DFT results

Within DFT-r2SCAN, hafnium oxide (space group Pa-3) is found to have a rigidity modulus of 112 GPa and a Young's modulus of elasticity of 294 GPa. Experiment gives HfO2 (P21/c) a shear modulus of 109.2 GPa (powder, sonic resonance at room temperature). Experiment gives HfO2 (phase not stated) a Young's modulus of 220 GPa.
Ba2Ge (space group P4/nmm) was studied in DFT-r2SCAN, where its rigidity modulus equals 9 GPa and its Young's modulus of elasticity equals 23 GPa.
Co8(AsPO7)(P2O7)3 (space group P1) was studied in r2SCAN+U, where its rigidity modulus equals 54 GPa and its Young's modulus of elasticity equals 141 GPa.
Within r2SCAN+rVV10, BeZnSnAs2Po (space group P3m1) is found to have a rigidity modulus of 31 GPa and a Young's modulus of elasticity of 80 GPa.
Within DFT-r2SCAN, Si2O3F2 (space group R-3m) is found to have a rigidity modulus of 29 GPa and a Young's modulus of elasticity of 73 GPa.
Within DFT-r2SCAN, ZrRh2Pt5Al4 (space group I4/mmm) is found to have a rigidity modulus of 97 GPa and a Young's modulus of elasticity of 255 GPa.
Within r2SCAN+rVV10, Fr2KSb (space group P6_3/mmc) is found to have a rigidity modulus of 6 GPa and a Young's modulus of elasticity of 16 GPa.
Within r2SCAN+D4, Li2AuBi (space group Pnma) is found to have a rigidity modulus of 21 GPa and a Young's modulus of elasticity of 54 GPa.
AlN (space group Fm-3m) was studied in DFT-PBEsol, where its rigidity modulus equals 228 GPa and its Young's modulus of elasticity equals 530 GPa. In the lab, AlN (P63mc) shows a shear modulus of 126 GPa (ceramic, hot-pressed). In the lab, AlN (hexagonal, P63mc) shows a Young's modulus of 310 GPa.
AlO(OH) (space group Pmn21) was studied in r2SCAN+rVV10, where its rigidity modulus equals 152 GPa and its Young's modulus of elasticity equals 355 GPa. In the lab, it shows a shear modulus of 145.2 GPa (single crystal, Brillouin scattering).
Mo5S16 (space group P1) was studied in r2SCAN+rVV10, where its rigidity modulus equals 17 GPa and its Young's modulus of elasticity equals 44 GPa.
Within DFT-PBEsol, LiTi2Fe2Rh4Ga3 (space group P-3m1) is found to have a rigidity modulus of 98 GPa and a Young's modulus of elasticity of 252 GPa.